tetragonal platinum(II) sulfide; r2SCAN+rVV10; calculated minimum vertical gap between the valence and conduction bands: 0.81 eV [measured: optical gap = 0.8 eV (tetragonal, B17, polycrystal)]
potassium fluoride in Fm3̄m, cubic; DFT-PBEsol; calculated minimum vertical gap between the valence and conduction bands: 6.15 eV [measured: band gap = 10.72 eV (NaCl structure)]
indium hydroxide in R3̄, rhombohedral; DFT-HSE06; calculated minimum vertical gap between the valence and conduction bands: 4.76 eV [measured: In(OH)3 (Im-3): band gap = 5.17 eV]
K2Mn(SO4)2·2H2O in P-1; rev-vdW-DF2; calculated minimum vertical gap between the valence and conduction bands: 2.50 eV
fluorite europium(II) fluoride; DFT-HSE06; calculated minimum vertical gap between the valence and conduction bands: 2.64 eV
triclinic copper tungstate in P1̄, triclinic; MS2; calculated minimum vertical gap between the valence and conduction bands: 1.57 eV
rock-salt CaSe in Fm-3m; vdW-DF3-opt2; calculated minimum vertical gap between the valence and conduction bands: 2.89 eV [measured: smallest direct gap = 4.9 eV]
Bi₃CsSe₅ in Pnma, orthorhombic; r2SCAN+D4; calculated minimum vertical gap between the valence and conduction bands: 1.40 eV